DFT results

Formula & Space group & System & experiment & Method & Remark & Average volume per atom [A^3/atom] \\
\hline
HfTe & P$\bar{6}$m2 & at 4 GPa & - & LDA & - & 21.5 \\
Pb3SeTe2 & Immm & - & - & GFN1-xTB (tight binding) & - & 28.7 \\
V2CGe & P63/mmc & at 6 GPa & - & MS-B86bl & - & 11.4 \\
MgCdSSe & P3m1 & - & - & AM05 & - & 26.0 \\
CsTl2NbTe4 & I-42m & - & - & r2SCAN & - & 40.7 \\
BaPdAlIn & R3m & - & - & HSE06 & - & 27.4 \\
FeIrNi & I4mm & - & - & SevenNet-l3i5 (machine-learned potential) & doubtful: it relaxed to a cell whose proportions differ from the given one's by over 8% & 12.1 \\
ScF3 & Pm-3m & - & volume 16.15 Å³/atom (300 K, diffraction) & PBEsol & - & 16.2 \\
SrMgC2O6 & R-3 & +1% biaxial strain in the (0001) plane & - & SevenNet-l3i5 (machine-learned potential) & - & 12.0 \\
manganese aluminum boride MAB phase & - & -2% uniaxial strain along [100] & unstrained Mn2AlB2 (Cmmm): volume 9.35 Å³/atom (diffraction) & PBEsol & - & 8.8 \\
ordered Hg$_{0.5}$Zn$_{0.5}$Se & P$\bar{4}$m2 & - & - & r2SCAN & - & 26.0 \\
SrCd3O4 & Pm-3m & - & - & r2SCAN & - & 14.0 \\
InGa$_{2}$PSb$_{2}$ & Cm & - & - & HSE06 & - & 27.9 \\
WMoSn & I4/mmm & at 4.5 GPa & - & PBEsol & - & 17.9 \\
RbLuS$_{2}$ & P6$_{3}$/mmc & - & RbLuS2 (R-3m): volume 26.25 Å³/atom (293 K, diffraction) & LDA & - & 24.4 \\
NiRhF$_{6}$ & R$\bar{3}$ & +2.4% biaxial strain in the (0001) plane & - & r2SCAN & - & 12.1 \\